Within DFT-PBE, V2NbTa2C5 [Immm] is found to have a cell length a of 3.095 Å, a length of lattice vector b of 4.383 Å, a c of 15.44 Å, a density of 9.780 g/cm³, a nearest-neighbor distance averaged over all atoms of 2.169 Å and a shortest V–neighbor distance in the first coordination shell of 2.151 Å.
Within r2SCAN+rVV10, VWN2 [Imm2] is found to have a calculated band-gap energy of 0.00 eV.
Within DFT (r2SCAN), O6 Si2 Sn1 [C222, orthorhombic] (under biaxial strain of +4.5% in the (001) plane, other dimensions fixed) is found to have a calculated min. direct gap of 3.569 eV.
Within DFT-PBE, Ca3 F8 Zn1 [Cmmm, orthorhombic] (under biaxial strain of -2.4% in the (100) plane) is found to have a cell volume per atom of 14.9 Å³/atom.
Within DFT (r2SCAN), beta-quartz GeO2 (remark: doubtful) is found to have a reciprocal of the direction-averaged inverse hole effective mass of 3.505 m0.
Within DFT-PBE, O3 Sc2 [Pna2_1, orthorhombic] is found to have a calculated min. direct gap of 4.235 eV. As measured, O3 Sc2 (Ia-3) has a band gap of 6.3 eV.
Within TPSS, Al2 Ga1 N4 Y1 [P-42m, tetragonal] (shear strain of +3.6% between the [110] and [001] directions) is found to have a me* of 0.23 m0.
Within rev-vdW-DF2, ordered Mg0.5Cd0.5PbO2 [P4mm, tetragonal] is found to have a cell length a of 4.108 Å, a c of 8.396 Å, a density of 7.209 g/cm³, a nearest-neighbor distance averaged over all atoms of 2.190 Å, a shortest Cd–neighbor distance in the first coordination shell of 2.186 Å and a largest Cd–ligand distance in the first coordination shell of 2.186 Å.